DFT results

Zn7P10 (Fdd2) by r2SCAN+rVV10 => mean atomic volume 17.8 A^3/atom
CaMn4O8 (P2_1/c) by r²SCAN => mean atomic volume 10.8 A^3/atom
Dy2Se2S (Immm) by r2SCAN+rVV10 => mean atomic volume 27.2 A^3/atom
FeNiAs4 (P2_1/c) by r²SCAN => mean atomic volume 15.8 A^3/atom
NiRu3P2 (Pmc2_1) by r²SCAN => mean atomic volume 12.6 A^3/atom
wurtzite-kesterite copper zinc silicon selenide by r2SCAN+rVV10 => mean atomic volume 20.9 A^3/atom
CoIr (I4_1/amd) by r²SCAN => mean atomic volume 12.6 A^3/atom
DyCoSn (Pnma) by GGA-PBEsol => mean atomic volume 19.4 A^3/atom [lab value: volume = 20.26 Å³/atom (diffraction)]
Ni2CoV3(PO4)6 (R3) by r2SCAN+U => mean atomic volume 11.7 A^3/atom
Dion–Jacobson CsBa2Ta3O10 by r²SCAN => mean atomic volume 15.6 A^3/atom
Co3Ir5 (C2/c) by r²SCAN => mean atomic volume 13.1 A^3/atom
MgZrBi (P4/nmm) by r²SCAN => mean atomic volume 24.4 A^3/atom
Ag2HgSiTe4 (I-42m) by r2SCAN+rVV10 => mean atomic volume 31.0 A^3/atom
Mg3TiO2(BO3)2 (P2_1/m) by r²SCAN => mean atomic volume 9.8 A^3/atom
SrMnSbF (P4/nmm) by r2SCAN+rVV10 => mean atomic volume 21.7 A^3/atom
Magnéli phase W10O29 by r²SCAN => mean atomic volume 13.8 A^3/atom [lab value: volume = 13.67 Å³/atom (diffraction)]
Sr2LaPt (P4/nmm) by revTPSS => mean atomic volume 40.4 A^3/atom
BiCuTe2 (Pnma) by r2SCAN+rVV10 => mean atomic volume 30.0 A^3/atom
Ti10Sn3Sb3 (P-62m) by r²SCAN => mean atomic volume 18.9 A^3/atom
Hf3NiGe3 (C2/m) by r²SCAN => mean atomic volume 16.9 A^3/atom
TaFeAs (Pnma) by r²SCAN => mean atomic volume 13.9 A^3/atom
ilmenite silver antimonate by r²SCAN => mean atomic volume 13.8 A^3/atom [lab value: AgSbO3 (Fd-3m): volume = 13.44 Å³/atom (298 K, diffraction)]
cubic Laves phase CaPt2 by r²SCAN => mean atomic volume 18.7 A^3/atom
SrGa3Ge (I4mm) by r2SCAN+rVV10 => mean atomic volume 21.2 A^3/atom